Calculated properties

- LaSbS2F2 in No. 31, ε_biax = +1.5% in the (001) plane: r²SCAN strain normal to the (001) plane -1.746 %
- ilmenite-type NiTiO3, [1-100] axis strained uniaxially by +3%: HSE (remark: not the ground state) lowest optical phonon at the zone centre (negative if imaginary) 185.1 cm⁻¹
- BiInF4 in No. 15, using the LuInF4 cell parameters: GGA-PBEsol calculated band gap 1.9 eV
- isokite (CaMgPO4F): r²SCAN static permittivity 13
- Ca2MnO3 in No. 71, using the Ca2CuO3 cell parameters: r²SCAN density of states within about 0.2 eV of the Fermi level 0.117 states/eV per atom, spin polarisation near the Fermi level 1.17 %, largest spin moment on one atom 3.098 μB
- Cs2ThBrCl4I in No. 107: optB88-vdW (remark: doubtful: it includes the strain energy of another functional's geometry) energy of formation -2.3 eV/atom
- AgCu4 in I4/m: GGA-PBEsol density of states within about 0.2 eV of the Fermi level 0.295 states/eV per atom
- Pt2CuIn in No. 225: GGA-PBEsol energy of formation -0.3 eV/atom
- NaBrF2 in P63/mmc, -0.5% uniaxial strain along [0001]: r²SCAN mean transverse strain 0.202 %
- Mg5ZnO6 in No. 123, at a pressure of 4.5 GPa: MVS calculated band gap 4.1 eV
- WTlOBr4 in No. 12, ε_biax = +0.8% in the (100) plane: rVV10 lowest optical phonon at the zone centre (negative if imaginary) 26.56 cm⁻¹
- Cu5In in P-62m: GGA-PBEsol (remark: without LO-TO splitting) top optical phonon 232 cm-1
- ferroelectric LiTaO3 in No. 161: r²SCAN lowest optical phonon at the zone centre (negative if imaginary) 144.8 cm⁻¹, mean electronic relative permittivity 4.627, long-wavelength refractive index (mean over directions) 2.151, birefringence (extraordinary less ordinary index) 0.009; vs expt.: electronic permittivity 4.53 (single crystal, along c, 300 K, infrared reflectivity fit), refractive index 2.176 (trigonal, at 633 nm), size of the birefringence 0.006 (single crystal, at 589 nm)
- LiBrF4 in I-4: PET-MAD-S 1.6 (machine-learned potential) (remark: doubtful: it relaxed to a cell whose proportions differ from the given one's by over 8%) lowest optical phonon at the zone centre (negative if imaginary) 123.4 cm⁻¹
- KAgZnSeS in No. 2: HSE calculated smallest direct gap 2.570 eV
- LaNiO3 in No. 74: HSE density of states within about 0.4 eV of the Fermi level 0.184 states/eV per atom
- ScCuOSe in P4/nmm: r²SCAN volume 15 Å³/atom
- CaPt3Al2 in No. 191: optB88-vdW calculated band gap 0.0 eV
- Sc4HfTiIr6 in C2/m, -0.5% biaxial strain in the (100) plane: GGA-PBEsol (remark: without LO-TO splitting) top optical phonon 298 cm-1
- Ru5Si in No. 65: HSE density of states within about 0.2 eV of the Fermi level 0.704 states/eV per atom
- GeSe2 in No. 166, using the HfSe2 cell parameters: r2SCAN+D3(BJ) (remark: without LO-TO splitting) top optical phonon 276 cm-1
- LuRu in No. 221: PET-OMAD-S (machine-learned potential) bulk modulus 131 GPa
- BaSrCd4Ag2Zn2 in No. 38: HISS volume 26 Å³/atom
- CaInAlS4 in Cmcm: PET-MAD-S 1.6 (machine-learned potential) (remark: without LO-TO splitting) top optical phonon 467 cm-1
- ZnHgTe2 in No. 115: LDA volume 30 Å³/atom
- Nb3In in Pm-3n, at 3 GPa: HISS volume 18 Å³/atom; vs expt.: Nb3In (Pm-3n) at ambient pressure: volume 18.64 Å³/atom (diffraction)
- MoSi2-type Au2Al, ε_biax = -0.5% in the (001) plane: PBEsol+SOC volume 16 Å³/atom
- Ba2Cd3Ge in R-3m: AM05 volume 27 Å³/atom
- Pt4Si5Ge3 in P-43m: SevenNet-l3i5 (machine-learned potential) shear modulus (Hill average) 13.43 GPa, Young's modulus (Hill average) 39.07 GPa, highest zone-centre vibration of the computed cell 311.6 cm⁻¹, energy of mixing from PtSi2 and PtGe2 in the Fm-3m structure 15.53 meV/atom, Poisson's ratio (Hill average) 0.455, longitudinal speed of sound in a polycrystal 4.162 km/s
- Ti2SnO6 in No. 46: LDA (remark: doubtful: it includes the strain energy of another functional's geometry) energy of formation -2.7 eV/atom
- CrRh2Sn in No. 139, [110] axis strained uniaxially by +2%: SevenNet-l3i5 (machine-learned potential) highest zone-centre vibration of the computed cell 222.2 cm⁻¹, energy relative to the unstrained cell 2.038 meV/atom, uniaxial stress, positive in tension 1.969 GPa
- La4NiPt3Zn2 in No. 8: r²SCAN longitudinal speed of sound in a polycrystal 3.548 km/s, transverse speed of sound in a polycrystal 1.595 km/s, elastic Debye temperature 190.4 K